Within DFT (LDA), Pd [Fm-3m] is found to have an atomic volume of 14.2 Å³/atom. In the lab, it shows a volume of 14.75 Å³/atom (diffraction).
Within DFT-PBE, HfZrTi₂O₈ [C222, no. 21] ((100) in-plane biaxial strain of -1%) is found to have an energy difference ΔE with respect to the unstrained lattice of 1.726 meV atom⁻¹ and an average of the two in-plane principal stresses (tension taken as positive) of -1.947 GPa.
Pd2As [Cmc21] (+1.5% biaxial strain in the (001) plane, other dimensions held) was studied in DFT (r2SCAN), where its calculated bandgap energy equals 0.00 eV. In experiments on unstrained Pd2As (phase not stated), the band gap is 0 eV (a metal, no gap).
WMo₂TiSe₈ [P6̄m2, no. 187] was studied in DFT-PBE, where its average DOS within approximately ±0.4 eV of the Fermi level equals 0.177 states/eV per atom.